First-principles data

Within r²SCAN, averaged at 300 K, Ga7Si2P7 [Pmm2] is found to have an average hole effective mass of 0.39 mₑ.

InSnSeCl [Pmn2_1] was studied in r²SCAN, averaged at 300 K, where its average hole effective mass equals 0.23 mₑ.

Within r²SCAN+rVV10, averaged at 300 K, B2SeS [P6_3mc] is found to have an average hole effective mass of 0.59 mₑ.

K2O2 [Cmce] was studied in a calculation of effective masses (r²SCAN on HSE06's structure, without spin-orbit coupling), where its average hole effective mass equals 8.29 mₑ, its m*_DOS,e equals 2.05 mₑ, its minimum directional electron effective mass equals 0.74 mₑ, its maximum directional electron effective mass equals 1.95 mₑ, its energy of the next band above the CBM at the same k-point, relative to the CBM equals 1.72 eV and its valence-band DOS effective mass equals 9.73 mₑ.

WMo2Se6 [P3m1] was studied in r²SCAN+D4, averaged at 300 K, where its average hole effective mass equals 1.08 mₑ.

Within a calculation of effective masses (r²SCAN on HSE06's structure, without spin-orbit coupling), Na3AuO [Pm-3m] is found to have an average hole effective mass of 1.36 mₑ, a m*_DOS,e of 0.66 mₑ, a minimum directional electron effective mass of 0.29 mₑ, a maximum directional electron effective mass of 0.29 mₑ, an energy of the next band above the CBM at the same k-point, relative to the CBM of 4.21 eV and a valence-band DOS effective mass of 2.76 mₑ.

Within r²SCAN, averaged at 300 K, chalcopyrite AgFeSe2 [I-42d] is found to have an average hole effective mass of 0.81 mₑ.

Within r²SCAN, averaged at 300 K, wurtzite zinc monosulfide [P6_3mc] is found to have an average hole effective mass of 1.13 mₑ. In the lab, it shows a hole mass of 1.4 m_e (along c, top).

ScSeBr [P21/m] was studied in a calculation of effective masses (r²SCAN on HSE06+D3's structure, without spin-orbit coupling), where its average hole effective mass equals 1.14 mₑ, its m*_DOS,e equals 4.05 mₑ, its minimum directional electron effective mass equals 1.00 mₑ, its maximum directional electron effective mass equals 21.69 mₑ, its energy of the next band above the CBM at the same k-point, relative to the CBM equals 0.14 eV and its valence-band DOS effective mass equals 2.39 mₑ.

Within r²SCAN, averaged at 300 K, bismuth thioiodide [Pmmn] is found to have an average hole effective mass of 0.54 mₑ.

Within r²SCAN, averaged at 300 K, Li2SrSiS4 [I-42m] is found to have an average hole effective mass of 0.90 mₑ.

Within a calculation of effective masses (r²SCAN on HSE06's structure, without spin-orbit coupling), Sr2GaGeN [P2_1/m] is found to have an average hole effective mass of 0.22 mₑ, a m*_DOS,e of 1.53 mₑ, a minimum directional electron effective mass of 0.36 mₑ, a maximum directional electron effective mass of 2.35 mₑ, an energy of the next band above the CBM at the same k-point, relative to the CBM of 0.06 eV and a valence-band DOS effective mass of 0.56 mₑ.

TaO2I [Cmcm] was studied in r²SCAN+D4, averaged at 300 K, where its average hole effective mass equals 0.89 mₑ.

NaGe2H2(OH) [P-3m1] was studied in r²SCAN+rVV10, averaged at 300 K, where its average hole effective mass equals 0.41 mₑ.

RuAsP [P2/m] was studied in r²SCAN, averaged at 300 K, where its average hole effective mass equals 0.27 mₑ.

Within r²SCAN+rVV10, averaged at 300 K, TlSr2BiS4 [Cmmm] is found to have an average hole effective mass of 0.19 mₑ.

HgHfCl4 [C2/c] was studied in r²SCAN, averaged at 300 K, where its average hole effective mass equals 1.34 mₑ.

Tl2PbHfSe4 [C2/c] was studied in r²SCAN+rVV10, averaged at 300 K, where its average hole effective mass equals 0.32 mₑ.

LiCaN [P4_2/mmc] was studied in r²SCAN, averaged at 300 K, where its average hole effective mass equals 1.11 mₑ.

Within r²SCAN+D4, averaged at 300 K, Bi3O2S2Cl [I4mm] is found to have an average hole effective mass of 0.15 mₑ.

Within r²SCAN, averaged at 300 K, NbSeBr [P6_3mc] is found to have an average hole effective mass of 1.15 mₑ.

Within a calculation of effective masses (r²SCAN on HSE06's structure, without spin-orbit coupling), Zn2AlSbSe2 [Imm2] is found to have an average hole effective mass of 0.37 mₑ, a m*_DOS,e of 0.13 mₑ, a minimum directional electron effective mass of 0.13 mₑ, a maximum directional electron effective mass of 0.15 mₑ, an energy of the next band above the CBM at the same k-point, relative to the CBM of 1.76 eV and a valence-band DOS effective mass of 1.72 mₑ.

Tl3SbS4 [P-1] was studied in r²SCAN+rVV10, averaged at 300 K, where its average hole effective mass equals 0.99 mₑ.

Within r²SCAN+rVV10, averaged at 300 K, Ba2ZnTeO6 [Fm-3m] is found to have an average hole effective mass of 2.17 mₑ.